At the EAM (force field) level, TiTaCo6 [P4/mmm] (+3% biaxial strain in the (100) plane) shows a volume of 13 Å³ per atom.
At the DFT (PBE) level, AgCu3Ni2Sn2 [R3m, rhombohedral] shows a lattice constant a of 4.370 Å, a lattice constant c of 21.50 Å, a density of 9.151 g/cm³, a mean distance to the nearest neighbour of 2.613 Å, a shortest distance from Sn to its first shell of neighbours of 2.611 Å and a longest distance from Sn to its first shell of neighbours of 3.229 Å.
At the SevenNet-0 (machine-learned potential) level, Si5GeP8 [Pm, monoclinic] (+3% biaxial strain in the (010) plane) shows an energy relative to the unstrained cell of 10.38 meV/atom and a mean in-plane stress, positive in tension of 2.446 GPa.
According to GW (G0W0@PBEsol), rhombohedral LaAlO3 (+3% biaxial strain in the (11-20) plane) has a calculated smallest direct gap of 4.865 eV. In the lab, unstrained LaAlO3 (R-3c) shows a band gap of 5.6 eV (single crystal, optical measurement).